Calculated properties

- C2H9N4Te4P [Cc]: HISS calculated band gap 1.93 eV
- Co4 P4 S1 Se3 [R3], in the unit cell of Rh4P4Se3S: evGW0@PBEsol calculated band gap 1.33 eV
- CaV2Se4 [C2/m]: GGA-PBEsol calculated band gap 0.24 eV
- rock-salt GaTe [Fm-3m]: HISS calculated band gap 0.00 eV; vs expt.: GaTe (C2/m): band gap = 1.8 eV (0 K)
- Ca2 N3 P1 [Cmce]: LDA calculated band gap 2.50 eV
- Cd2ScBiO6 [R3]: r²SCAN calculated band gap 1.58 eV
- alpha-cristobalite GeO2, under uniaxial strain of -0.8% in the [110] direction: HSE06 calculated band gap 5.33 eV; vs expt.: unstrained GeO2 (rutile, P42/mnm): band gap = 4.68 eV (10 K, optical absorption)
- Hf2 N4 Nb3 [P-3m1]: r²SCAN calculated band gap 0.00 eV